Simulation summary

[DFT (PBEsol)] Rb2CdF2I2 [I4/mmm], (001) biaxial strain, ε = -1%: static dielectric constant ε0 = 7.7
[DFT (PBEsol)] Ba2Se3 [P-1]: static dielectric constant ε0 = 19.6
[DFT (r2SCAN)] HfZrSiGeO8 [I-4m2]: static dielectric constant ε0 = 13.3
[DFT (r2SCAN)] wurtzite-kesterite copper zinc silicon sulfide: static dielectric constant ε0 = 8.7
[DFT (PBEsol)] Cs2KSc3Te6 [C2/m] (remark: doubtful): static dielectric constant ε0 = 16.8
[DFT (PBEsol)] Ca3SSe2 [P-3m1]: static dielectric constant ε0 = 11.9
[DFT (PBEsol)] GaPbIO6 [P312], (0001) biaxial strain, ε = +0.5%: static dielectric constant ε0 = 17.8
[DFT (PBEsol)] BaBiO2Br [I4mm], at the lattice parameters of BaBiO2I: static dielectric constant ε0 = 22.8
[DFT (PBEsol)] ScGa2AlN4 [Pmm2]: static dielectric constant ε0 = 11.0
[DFT (PBEsol)] K5AuI4 [C2/m]: static dielectric constant ε0 = 5.8
[DFT (r2SCAN)] Al2Se5 [I4/m], -2% uniaxial strain along [100]: static dielectric constant ε0 = 22.1
[DFT (PBEsol)] carbon dioxide [C2], (001) plane strained biaxially by -3%, remaining dimensions unchanged: static dielectric constant ε0 = 5.2; vs observed: unstrained CO2 (Pa-3): static permittivity = 2.12 (polycrystal, 96% dense, time-domain reflectometry)
[DFT (PBEsol)] BaMgS2 [Pnma]: static dielectric constant ε0 = 12.1
[DFT (r2SCAN)] Rb2TeBr4I2 [C2/m], on the lattice of K2TeBr4I2: static dielectric constant ε0 = 8.0
[DFT (PBEsol)] ordered Mg0.5Hg0.5S [I-42d] (remark: doubtful): static dielectric constant ε0 = 11.7
[DFT (PBEsol)] BeLi2Cl4 [I-42m], on the lattice of BeLi2Br4: static dielectric constant ε0 = 5.6
[DFT (PBEsol)] RbNa2Sc3Te6 [Cm] (remark: doubtful): static dielectric constant ε0 = 19.6
[DFT (PBEsol)] CaMg2CdO4 [Cmmm]: static dielectric constant ε0 = 31.5
[DFT (PBEsol)] CdAlSbSe [R3m], on the lattice of CdAlSbS (remark: doubtful): static dielectric constant ε0 = 11.6
[DFT (PBEsol)] BaSb2Al2O7 [R32], +1.2% uniaxial strain along [11-20]: static dielectric constant ε0 = 9.3
[DFT (PBEsol)] fergusonite lanthanum niobate [C2/c]: static dielectric constant ε0 = 23.9; vs observed: static permittivity = 19.3 (powder, microwave dielectric measurement)
[DFT (PBEsol)] GaAl2B2P5 [R3m] (remark: doubtful): static dielectric constant ε0 = 11.1
[DFT (PBEsol)] AgAlGeO4 [I-4]: static dielectric constant ε0 = 7.3
[DFT (r2SCAN)] AlGa2PAs2 [I-4m2], uniaxial ε_[100] = +3%, ε⊥ = 0: static dielectric constant ε0 = 12.1
[DFT (r2SCAN)] ordered Ba0.25Ca0.75O [Cmmm]: static dielectric constant ε0 = 32.7
[r2SCAN+D4] BaSiO3 [R-3m], -1.5% uniaxial strain along [1-100]: static dielectric constant ε0 = 19.2; vs observed: unstrained BaSiO3 (P212121): static permittivity = 11.1 (polycrystal, 92.4% dense, Hakki-Coleman resonator)
[DFT (r2SCAN)] CaZrPbO5 [P-1]: static dielectric constant ε0 = 30.9
[DFT (PBEsol)] Ba2MgF6 [I4/mmm]: static dielectric constant ε0 = 16.3
[r2SCAN+D3(BJ)] LuTiSbO6 [P312], at the lattice parameters of LuHfSbO6: static dielectric constant ε0 = 27.0
[DFT (r2SCAN)] Cs2AgAs [Cmcm], (001) biaxial strain, ε = +1.5%: static dielectric constant ε0 = 11.7
[DFT (PBEsol)] BaAs2B2O7 [R32]: static dielectric constant ε0 = 11.0
[DFT (r2SCAN)] CsCdTlCl6 [P312], (0001) plane strained biaxially by +1.5%, remaining dimensions unchanged: static dielectric constant ε0 = 7.0